Computed values

PBE gives zinc-blende ZnS in F-43m, No. 216 (+1% uniaxial strain along [110], other dimensions held) a softest optical mode frequency at q = 0 (negative if unstable) of 253.8 cm^-1, an orientationally averaged electronic relative permittivity εr,∞ of 5.933 and a polarization-averaged long-wavelength refractive index of 2.436. In the lab, unstrained ZnS (F-43m) shows an electronic permittivity of 5.13. In the lab, unstrained ZnS (zincblende, F-43m) shows a refractive index of 2.25 (at 10600 nm).
PET-OMat-S (machine-learned potential) predicts that monoclinic GeN2OSi in Cc, No. 9 (at 4 GPa) has a cell volume per atom of 13 Å³/atom.
WC gives trigonal C3NbTa2 in P-3m1, No. 164 a cell volume per atom of 11 Å³/atom.
r2SCAN+D4 gives H4NF in P63mc a G_VRH of 4.78 GPa, a polycrystalline Young's modulus (Hill) of 13.63 GPa, an elastic stiffness coefficient c11 of 38.63 GPa, an elastic stiffness coefficient c12 of 29.30 GPa and an elastic stiffness coefficient c13 of 26.55 GPa.
HSE03 gives Sc3GaN4 in C2/m a calculated electronic band gap of 1.4 eV.
r²SCAN predicts that hexagonal Cr2F9Rb3 in P63/mmc, No. 194 has a maximum local spin moment of 2.840 μ_B.
PBEsol gives LiGeTaO5 in C2/c (+2.4% uniaxial strain along [010]) (remark: doubtful) a direction-averaged hole mass mh (harmonic mean) of 3.523 m₀.
PBE gives orthorhombic N5Sc4Y in Immm, No. 71 a formation energy of -1.8 eV atom⁻¹.
MACE-MPA-0 (machine-learned potential) gives KNbO3 in Pm-3m (-1.6% uniaxial strain along [111]) a cell volume per atom of 13 Å³/atom. Measurements on unstrained KNbO3 (P4mm) find a volume of 12.98 Å³/atom (diffraction).
HSE06@PBE gives hexagonal ordered W0.5Mo0.5Se2 in P-6m2, No. 187 (+2% biaxial strain in the (0001) plane) (remark: doubtful: the k-points may have missed a band edge, or a crossing of bands) a calculated electronic band gap of 1.3 eV. When W0.5Mo0.5Se2 (monolayer, P63/mmc) is measured, the optical gap is 1.65 eV (monolayer, 12 K, photoluminescence).
MACE-MPA-0 (machine-learned potential) gives TaNbIr2 in P4/mmm a cell volume per atom of 16 Å³/atom.
PBEsol predicts that monoclinic ordered In0.4Ga0.2Al0.4P in Cm, No. 8 (+1.5% biaxial strain in the (100) plane) has an effective mass of electrons of 0.42 m₀.
PBEsol predicts that rutile tin dioxide (+1.6% biaxial strain in the (001) plane) has a ΔE vs. the undeformed cell of 5.026 meV atom⁻¹ and a mean in-plane normal stress in the tension-positive convention of 4.344 GPa.
PBE gives AsTaTe4 in Cmmm (at 0.5 GPa) a lattice parameter along the a axis of 9.620 Å, a b of 9.742 Å, a lattice constant c of 3.960 Å, a calculated density of 6.858 g/cm^3, a mean nearest-neighbour distance of 2.783 Å and a minimum first-shell coordination distance d_min of As of 2.842 Å.
r2SCAN+rVV10 predicts that tetragonal MgO4Sn3 in P4mm, No. 99 has an effective mass of electrons of 0.48 m₀.
r²SCAN predicts that CoAgAl2 in P4/mmm (spins ferromagnetic) has a formation energy of -0.3 eV atom⁻¹.